Calculated properties

| formula | space group | case | method | remark | result | experimental value |
|---|---|---|---|---|---|---|
| TaPbSe2 | No. 187 | - | DFT (PBE) | - | average DOS within approximately ±0.2 eV of the Fermi level 0.405 states/eV per atom; Fermi velocity averaged over the Fermi surface 5.203 10⁵ m/s | - |
| Th2Sn3Bi3 | No. 166 | +1.5% uniaxial strain along [0001] | PET-OMat-S (machine-learned potential) | - | strain energy E_s 1.436 meV per atom; σ_uniaxial (tensile > 0) 1.062 GPa | - |
| CoFe | No. 12 | - | WC | - | net magnetic moment μ 2.2 Bohr magnetons per atom | CoFe (CuZn type, Pm-3m): saturation moment per atom 2.35 μB (0 K, ordered state) |
| KAg2TaS4 | No. 121 | - | DFT (PBE) | - | E_f -0.7 eV atom⁻¹ | - |
| SrMgSe2 | No. 166 | - | DFT-LDA | doubtful: it includes the strain energy of another functional's geometry | E_f -1.7 eV atom⁻¹ | - |
| K3Br2I | I4/mmm | - | MACE-MPA-0 (machine-learned potential) | - | E_f -1.8 eV atom⁻¹ | - |
| SiO2 | P6322 | +2.4% biaxial strain in the (0001) plane, other dimensions held | revPBE | - | computed band gap 6.3 eV | unstrained SiO2 (quartz, P3121): band gap 9.0 eV (approximate) |
| RuCoNi2Si8 | No. 10 | - | DFT (PBEsol) | doubtful: it includes the strain energy of another functional's geometry | E_f -0.5 eV atom⁻¹ | - |
| 2H-AuAlO2 | No. 194 | - | DFT (PBEsol) | - | computed minimum direct energy gap 1.705 eV | - |
| SrNiF4 | No. 36 | - | PBE+U | - | lattice parameter along the a axis 4.025 Å; lattice constant b 14.68 Å; cell length c 5.673 Å | a = 3.935, b = 14.435, c = 5.653 Å (X-ray diffraction, on the paper's own axes) |
| CsTlTiF6 | P3m1 | - | r2SCAN meta-GGA | doubtful: it includes the strain energy of another functional's geometry | E_f -3.2 eV atom⁻¹ | - |
| Ta3NbSe10 | No. 25 | - | r2SCAN meta-GGA | - | ρ 6.450 g/cm3; mean nearest-neighbour distance 2.466 Å; lattice parameter along the a axis 4.901 Å; lattice constant b 9.380 Å; cell length c 7.982 Å; mean first-shell distance ⟨R⟩ for the Se site 2.548 Å | - |
| GaAlP2 | No. 156 | -0.5% uniaxial strain along [0001] | r2SCAN meta-GGA | - | average lateral strain 0.088 % | - |
| wurtzite GaAs | P63mc | - | GFN1-xTB (tight binding) | - | V/N 24 Å³ per atom | GaAs (F-43m): volume 22.59 Å³/atom (diffraction) |
| Ca2AuInO4 | No. 123 | - | r2SCAN+rVV10 | - | average DOS within approximately ±0.2 eV of the Fermi level 0.150 states/eV per atom | - |
| rhombohedral BiAlO3 | No. 161 | - | DFT (PBEsol) | - | ρ 8.574 g/cm3; mean nearest-neighbour distance 1.974 Å; lattice parameter along the a axis 5.363 Å; cell length c 13.25 Å; mean distance between the aluminum site and the 6 closest atoms 1.923 Å | density 8.201 g/cm³ (perovskite, from unit-cell volume), a = 5.375, c = 13.391 Å (powder) |
| 6H-SiC | - | started as P63mc | DFT (PBE) | doubtful: it includes the strain energy of another functional's geometry | ΔE relative to P3m1 -0.36 meV per atom | - |
| KBaHfBiO6 | No. 216 | at 12 GPa | PBEsol+D3(BJ)-ATM | - | average electron effective mass 0.36 mₑ | - |
| TiN | - | -0.75% biaxial strain in the (001) plane | MEAM (force field) | - | V/N 9 Å³ per atom | unstrained TiN (Fm-3m): volume 9.49 Å³/atom (diffraction) |
| InSbS3 | - | two-dimensional crystal | HSE06 hybrid DFT | doubtful | electron affinity (EA) 5.1 eV | - |
| W4SeTe7 | Pm | +3.38% shear strain between [001] and [010] | DFT-LDA | - | computed band gap 0.0 eV | - |
| TaSiC2 | No. 156 | P3m1 order with 38% unlike pairs | r2SCAN meta-GGA | doubtful: it includes the strain energy of another functional's geometry | energy relative to the P63mc ordering -44.79 meV per atom | - |
| Sr2ZrTiO6 | No. 38 | - | DFT (PBEsol) | - | V/N 13 Å³ per atom | - |
| B2NP | No. 8 | -1.5% biaxial strain in the (001) plane | HSE06@PBE | - | computed band gap 1.4 eV | - |